Simulation summary

[GW (G₀W₀@r2SCAN)] C10H10Br6IN2P [C2/m], at 1 GPa: theoretical band gap = 2.66 eV
[B3LYP] anatase titania [I4_1/amd], (001) plane strained biaxially by +2%: theoretical band gap = 3.78 eV; vs experiment: unstrained TiO2 (I41/amd): band gap = 3.4 eV